Computed values

Task: estimate the HSE06 hybrid DFT result for orthorhombic AgGa2Ge5 (Fmmm, orthorhombic) (remark: doubtful: it relaxed to a cell whose proportions differ from the given one's by over 8%).
Answer: theoretical band gap Eg 0.00 eV

Q: What does HSEsol+SOC give for tetragonal Nb3Mo2Rh (P4/mmm, tetragonal)?
A: The theoretical band gap Eg is 0.00 eV.

Task: estimate the DFT (PBEsol) result for cubic perovskite CsYbCl3 (Pm-3m) (remark: doubtful; 4f levels left out).
Answer: theoretical band gap Eg 5.42 eV

Task: estimate the HSE06+D3 result for tetragonal LaSeBr (P4/nmm, tetragonal).
Answer: theoretical band gap Eg 1.58 eV

Task: estimate the HSE06 hybrid DFT result for tetragonal Cu2ZnPbTe4 (I-42m, tetragonal).
Answer: theoretical band gap Eg 0.00 eV

In experiments on CdSn3Te4 (rock salt, Fm-3m), the optical gap is 0.8 eV (film, 298 K, direct, approximate, optical transmission).
Task: estimate the HSE06 hybrid DFT result for tetragonal CdSn3Te4 (P4/mmm, tetragonal).
Answer: theoretical band gap Eg 0.00 eV

In experiments on ZnS (2H, P63mc) at ambient pressure, the band gap is 3.91 eV (2 K, gap at Gamma).
Task: estimate the r2SCAN meta-GGA result for wurtzite zinc(II) sulfide (at 6 GPa).
Answer: theoretical band gap Eg 3.10 eV

Q: What does HSE06 hybrid DFT give for W2CGe (R3m)?
A: The theoretical band gap Eg is 0.00 eV.

Q: What does HSE06 hybrid DFT give for monoclinic TaNbGaB (Cm, monoclinic)?
A: The theoretical band gap Eg is 0.00 eV.

Task: estimate the r2SCAN meta-GGA result for rhombohedral In2Ga5As7 (R3m, rhombohedral) (in the unit cell of In2Ga5P7).
Answer: theoretical band gap Eg 0.93 eV

Task: estimate the HSE06 hybrid DFT result for orthorhombic Zn3Se2Te (Imm2, orthorhombic) (+1.5% isotropic strain within the (001) plane).
Answer: theoretical band gap Eg 2.07 eV

Q: What does HSEsol give for CSi5 (Cmc21)?
A: The theoretical band gap Eg is 0.00 eV.

Task: estimate the GW (G₀W₀@r²SCAN) result for CuBC4N4 (P-43m) (-1.6% biaxial strain in the (001) plane).
Answer: theoretical band gap Eg 5.13 eV

Q: What does HSE06 hybrid DFT give for CsRb2CeCl6 (R3)?
A: The theoretical band gap Eg is 4.78 eV.

Task: estimate the rev-vdW-DF2 result for monoclinic In2AlSb3 (Cm, monoclinic).
Answer: theoretical band gap Eg 0.00 eV

Q: What does RS-DDH+SOC give for RbNaZnS2 (C2/c) (+5.4% shear strain between [010] and [100])?
A: The theoretical band gap Eg is 4.17 eV.

Task: estimate the HSE06 hybrid DFT result for Mg2CdZn3O6 (P3m1) (+1.6% biaxial strain in the (10-10) plane).
Answer: theoretical band gap Eg 2.79 eV

Task: estimate the r²SCANh result for rhombohedral RbLaIn2Cl6 (R3, rhombohedral) (+1.6% isotropic strain within the (10-10) plane).
Answer: theoretical band gap Eg 4.47 eV

Experimentally, GaAl2N3 (alloy, P63mc) has a band gap of 4.87 eV (film, optical transmittance and reflectance).
Q: What does WC give for tetragonal GaAl2N3 (I4/mmm, tetragonal) (at 10 GPa)?
A: The theoretical band gap Eg is 2.83 eV.

Experiment gives unstrained ZnO (phase not stated) a band gap of 3.2 eV (probably optical gap).
Task: estimate the DD-RSH-CAM result for trigonal zinc(II) oxide (ZnO) (P3m1, trigonal) (+2.4% equibiaxial strain in (0001), other strain components zero).
Answer: theoretical band gap Eg 3.61 eV

Task: estimate the mTASK result for tetragonal oxygen difluoride (OF2) (I41/amd, tetragonal).
Answer: theoretical band gap Eg 5.06 eV

Task: estimate the rSCAN result for rhombohedral KHBr2 (R-3m, rhombohedral) (-2.4% [1-100] uniaxial strain).
Answer: theoretical band gap Eg 5.14 eV

Task: estimate the r²SCAN+rVV10 result for Zr4PtCu (Cmmm).
Answer: theoretical band gap Eg 0.00 eV

Task: estimate the DFT-LDA result for hexagonal YCuP (P-6m2, hexagonal).
Answer: theoretical band gap Eg 0.00 eV